First-principles data

r2SCAN run on Zr2ThO6 (space group P-31m) finished: density = 6.587 g/cm^3, average nearest-neighbor distance ⟨dNN⟩ = 2.130 Å, unit-cell edge length a = 5.492 Å, c lattice constant = 4.928 Å, average nearest-neighbor distance at the 6-coordinate Zr site = 2.102 Å
PBE run on SnSiO4 (space group R-3m) (remark: doubtful) finished: formation energy from the elements = -1.84 eV per atom
rev-vdW-DF2 run on BAs (space group P63/mmc), ε_biax = -0.5% in the (0001) plane finished: average volume per atom = 18.0 Å^3/atom; vs experimental value: unstrained BAs (F-43m): volume 13.63 Å³/atom (diffraction)
PET-OMat-S (machine-learned potential) run on TiYS3 (space group Pm-3m) finished: lowest zone-center optical phonon frequency (negative if imaginary) = -136.6 cm-1
LAK run on Si3As4 (space group I-43d) finished: average volume per atom = 22.3 Å^3/atom
LDA+SOC run on WC-type NbN, ε_biax = +1% in the (0001) plane finished: electronic density of states near the Fermi level (within about 0.2 eV) = 0.131 states/eV per atom
PBE run on GeSb2Te4, nanosheet finished: average electron effective mass = 0.09 mₑ
PET-OMAD-S (machine-learned potential) run on Ru3Sb4 (space group C2/m) finished: bulk modulus B0 = 131 GPa
PET-MAD-S 1.6 (machine-learned potential) run on tetragonal SnP finished: lowest zone-center optical phonon frequency (negative if imaginary) = 204.8 cm-1
PBEsol run on ZrPtSi2 (space group Pmc21), +1% uniaxial strain along [010] finished: average volume per atom = 16.2 Å^3/atom
MS2 run on Co2NCl (space group P3m1) finished: electronic density of states near the Fermi level (within about 0.2 eV) = 0.484 states/eV per atom, Fermi velocity averaged over the Fermi surface = 3.567 10⁵ m/s, spin polarisation in the vicinity of the Fermi level = 14.51 %, max. atomic spin moment ms = 1.841 μ_B
HSE06 run on lacunar spinel AlMo4S8 (space group F-43m) finished: max. atomic spin moment ms = 0.230 μ_B
PBE run on RuIr (space group P-6m2), -3% biaxial strain in the (0001) plane finished: computed E_gap = 0.00 eV
PBE+D3 run on Hg3SSeTe (space group P3m1) finished: Hill-averaged shear modulus GH = 10.22 GPa, Young's modulus (Voigt–Reuss–Hill average) = 28.56 GPa, elastic stiffness constant C11 = 65.23 GPa, elastic stiffness constant C12 = 38.20 GPa, elastic stiffness constant C13 = 34.42 GPa, elastic stiffness constant C33 = 73.65 GPa
PBEsol run on InGaAsSb (space group P3m1) finished: average volume per atom = 28.5 Å^3/atom
HSE06 run on LaCl3 (space group P63/m), with the lattice vectors of LaBr3 finished: computed direct gap Eg,dir = 5.411 eV; vs experimental value: LaCl3 (hexagonal, P63/m): band gap 7.0 eV (single crystal, Ce-doped)
PBEsol run on AlCu (space group P4/mmm) finished: unit-cell edge length a = 2.818 Å, c lattice constant = 3.282 Å, density = 5.768 g/cm^3, average nearest-neighbor distance ⟨dNN⟩ = 2.581 Å, minimum first-shell coordination distance d_min of Cu = 2.581 Å, distance from Cu to its farthest first-shell neighbor = 2.818 Å; vs experimental value: AlCu (η, C2/m): density 5.31 g/cm³
PBEsol run on In5Al3N8 (space group C2/m) finished: computed E_gap = 1.16 eV
WC run on FeMoB2 (space group I41md) finished: magnetic moment = 0.43 μ_B/atom
GFN1-xTB (tight binding) run on AlGa3PAs3 (space group R3m), ε_biax = -1% in the (0001) plane finished: strain energy = 1.879 meV per atom, average in-plane stress (tensile positive) = -1.340 GPa
PBEsol run on WMoO6 (space group P4/n) finished: unit-cell edge length a = 5.211 Å, c lattice constant = 7.941 Å, density = 5.788 g/cm^3, average nearest-neighbor distance ⟨dNN⟩ = 1.816 Å, minimum first-shell coordination distance d_min of Mo = 1.731 Å, distance from Mo to its farthest first-shell neighbor = 1.891 Å
r2SCAN run on Cd2Mg2SeTe3 (space group C2) finished: lowest zone-center optical phonon frequency (negative if imaginary) = 45.17 cm-1, average high-frequency dielectric constant = 5.854, zero-frequency electronic refractive index (directional average) = 2.420
GFN1-xTB (tight binding) run on SiGe7 (space group Cm), ε_biax = -2% in the (010) plane finished: average volume per atom = 23.5 Å^3/atom
PBEsol run on MnCdTe2 (space group Cm) (remark: doubtful) finished: hole effective mass mh* harmonically averaged over directions = 0.378 mₑ
PBEsol run on W2MnSi (space group Fm-3m) (remark: not the ground state) finished: lowest zone-center optical phonon frequency (negative if imaginary) = 148.4 cm-1
r2SCAN run on W4SSe6Te (space group Cm) (remark: doubtful: it includes the strain energy of another functional's geometry) finished: formation energy from the elements = -0.56 eV per atom
MACE-MPA-0 (machine-learned potential) run on Cu2P2S7 (space group C2/m) (remark: doubtful: it relaxed to a cell whose proportions differ from the given one's by over 8%) finished: average volume per atom = 21.5 Å^3/atom
r2SCAN run on Fe2Cd2O5 (space group Cc) finished: magnetic moment = 0.00 μ_B/atom
PBE run on CrWN (space group P4/nmm) finished: formation energy from the elements = -0.15 eV per atom
SevenNet-l3i5+D3(BJ) (machine-learned potential) run on HgCdSe2 (space group P3m1) finished: average volume per atom = 29.2 Å^3/atom
PBE run on GePbC2 (space group R3m) finished: electronic density of states near the Fermi level (within about 0.2 eV) = 0.336 states/eV per atom, Fermi velocity averaged over the Fermi surface = 6.156 10⁵ m/s
PET-MAD-S 1.6 (machine-learned potential) run on ZrPbO3 (space group P4mm), ε_biax = -2.25% in the (001) plane (remark: without LO-TO splitting) finished: highest phonon wavenumber at q = 0 (without LO–TO splitting) = 586 cm-1